Q: What does r2SCAN give for NpSn2Ge (P4/mmm)?
A: The cell volume per atom is 24 A^3/atom.

Task: estimate the r2SCAN result for SrZrF6 (strontium hexafluorozirconate) (Cmme).
Answer: cell volume per atom 14 A^3/atom

Q: What does r2SCAN give for UIr2Si2 (P4/nmm) (spin-restricted)?
A: The cell volume per atom is 16 A^3/atom.
In the lab, UIr2Si2 (P4/nmm) shows a volume of 16.25 Å³/atom (diffraction).

Task: estimate the r2SCAN result for TcCoAl4 (Cmmm).
Answer: cell volume per atom 13 A^3/atom